2H-Si, uniaxially strained by -1% along [1-100] / LDA / atomic volume: 19.4 A^3/atom; vs measured: unstrained Si (Fd-3m): volume 20.02 Å³/atom (diffraction)
trigonal ordered Cd<sub>0.5</sub>Hg<sub>0.5</sub>S [P3m1, #156], -3.6% (10-10) biaxial strain / PBEsol / strain-induced change in total energy: 15.99 meV/atom / direction-averaged in-plane stress σ<sub>ip</sub> (positive for tension): -2.695 GPa